Simulation summary

Ni3Zn3Ge in R-3m
functional: r2SCAN meta-GGA
resistivity from phonons at 300 K (in the basal plane): 18.23 μΩ cm
resistivity from phonons at 300 K (along c): 15.88 μΩ cm
electron-phonon coupling constant λ: 0.400
electrons' mean free path at 300 K: 6.258 nm

Ru2Cu2Zn3Cd in Fmmm, #69, +2% biaxial strain in the (001) plane
functional: SevenNet-0 (machine-learned potential)
energy relative to the unstrained cell: 4.848 meV/atom
mean in-plane stress, positive in tension: 2.600 GPa

2H-WS2 in P63/mmc, +1.5% biaxial strain in the (0001) plane, other dimensions held
functional: vdW-DF
energy relative to the unstrained cell: 6.801 meV/atom
mean in-plane stress, positive in tension: 3.600 GPa

LiBiW2O8 in I-4, #82
functional: MACE-MPA-0 (machine-learned potential)
volume: 13.3 Å³/atom

cubic CdO2 in Pa-3
functional: DFT (PBEsol)
lowest optical phonon at the zone centre (negative if imaginary): 79.95 cm⁻¹
mean lattice thermal conductivity at 300 K: 8.674 W/(m K)
mean lattice thermal conductivity at 300 K with a single isotope of each element: 8.822 W/(m K)

cubic perovskite BaFeO3, at 1.5 GPa
functional: rSCAN
density of states within about 0.2 eV of the Fermi level: 0.139 states/eV per atom
spin polarisation near the Fermi level: 57.31 %
largest spin moment on one atom: 3.427 μB

hexagonal GaP, -2.25% biaxial strain in the (11-20) plane, other dimensions held
functional: DFT-LDA
energy relative to the unstrained cell: 15.13 meV/atom
mean in-plane stress, positive in tension: -5.585 GPa

HfSc3Ti4P4 in I4mm, #107
functional: r2SCAN+SOC
density of states within about 0.4 eV of the Fermi level: 0.668 states/eV per atom
energy of mixing from ScTiP and HfTiP in the P4/nmm structure: -0.654 meV/atom

AgBiF4 in I4_1/amd, #141, +1.6% biaxial strain in the (001) plane
functional: DFT (PBEsol)
energy relative to the unstrained cell: 2.718 meV/atom
mean in-plane stress, positive in tension: 1.800 GPa

Co2ZnGe2 in P-3m1, #164
functional: SevenNet-l3i5 (machine-learned potential)
formation energy: -0.19 eV/atom

MgZr3 in Cmcm, #63
functional: PET-MAD-S 1.6 (machine-learned potential)
formation energy: 0.06 eV/atom

InP in P4_2/mnm, #136
functional: DFT (PBEsol)
volume: 26.8 Å³/atom
measured: InP (F-43m): volume 25.27 Å³/atom (diffraction)

MgHg2Zn2S5 in Imm2
functional: r2SCAN meta-GGA
electron effective mass: 0.17 m_e

CaScSe2 in P4/mmm
functional: DFT-LDA
elastic Debye temperature: 376.6 K

In2GaAsSb2 in P3m1, #156, -0.75% biaxial strain in the (0001) plane
functional: SG4
volume: 30.0 Å³/atom

Ni2Ga2Al in P-3m1, #164, +1% biaxial strain in the (0001) plane
functional: DFT (PBEsol)
remark: without LO-TO splitting
highest zone-center phonon: 346 cm-1

Ga2Al3N5 in I4/mmm, #139
functional: PBE0
calculated smallest direct gap: 5.028 eV
measured: Ga2Al3N5 (alloy, P63mc): band gap 5.0 eV (film, 10 K, band-edge photoluminescence peak)

AlAsO4 in I-4, #82, +1% biaxial strain in the (001) plane
functional: HSE06 hybrid DFT
remark: doubtful: two programs disagree under PBEsol
shortest distance from O to its first shell of neighbours: 1.675 Å

ScYN2 in P2/m, #10
functional: DFT (PBEsol)
shear modulus (Hill average): 138.9 GPa
Young's modulus (Hill average): 333.4 GPa
Poisson's ratio (Hill average): 0.201
longitudinal speed of sound in a polycrystal: 8.393 km/s
transverse speed of sound in a polycrystal: 5.137 km/s
elastic Debye temperature: 722.4 K

CsMgN3O6 in R3, #146
functional: r2SCAN meta-GGA
volume: 13.6 Å³/atom

KAuS2 in P4/mbm
functional: DFT (PBEsol)
hole mass (harmonic mean over directions): 2.149 m_e
shear modulus (Hill average): 12.98 GPa
Young's modulus (Hill average): 33.60 GPa
elastic constant C11: 37.20 GPa
elastic constant C12: 14.64 GPa
elastic constant C13: 12.81 GPa

GeS2 in I-42d, -1.2% biaxial strain in the (110) plane
functional: MACE-MPA-0 (machine-learned potential)
lowest optical phonon at the zone centre (negative if imaginary): 82.25 cm⁻¹

Cu3ZnO4 in P-43m, #215
functional: DFT (PBEsol)
highest zone-centre vibration of the computed cell: 474.6 cm⁻¹
Poisson's ratio (Hill average): 0.429

Hf2VSe4Te2 in P3m1, on the lattice of Hf2SnSe4Te2
functional: rVV10
lowest optical phonon at the zone centre (negative if imaginary): 13.21 cm⁻¹

MgZn2O3 in I-4m2, -0.75% biaxial strain in the (110) plane
functional: r2SCAN meta-GGA
energy relative to the unstrained cell: 0.480 meV/atom
mean in-plane stress, positive in tension: -0.820 GPa

LaAg2Al2 in I4/mmm, #139, at 3 GPa
functional: HSE06 hybrid DFT
volume: 20.9 Å³/atom

WMoSSe3 in P3m1, #156
functional: r2SCAN+D3(BJ)
remark: without LO-TO splitting
highest zone-center phonon: 440 cm-1

Ca2GeSiN4 in I-4, #82
functional: optB88-vdW
volume: 12.8 Å³/atom

La4Cu2O in I4/mmm, #139
functional: HSE06 hybrid DFT
bulk modulus: 60 GPa

AgCd2GaTe4 in I-42m, #121
functional: HSE06 hybrid DFT
formation energy: -0.50 eV/atom

Sr2CaSb2 in Cmc2_1, #36
functional: PET-OMat-S (machine-learned potential)
formation energy: -1.01 eV/atom

YScSb2O8 in I-4m2
functional: r2SCAN meta-GGA
electron effective mass: 0.43 m_e